How well do first-principles methods describe In2VO5 (Pnma)?

Volume. Calculations give 11.69 Å³/atom with r2SCAN and 11.62 Å³/atom with HSE06. Measurements give 11.62 Å³/atom (diffraction).

Density. Calculations give 6.4 g/cm³ with r2SCAN and 6.44 g/cm³ with HSE06. In the lab it is 6.52 g/cm³ (single crystal, measured density).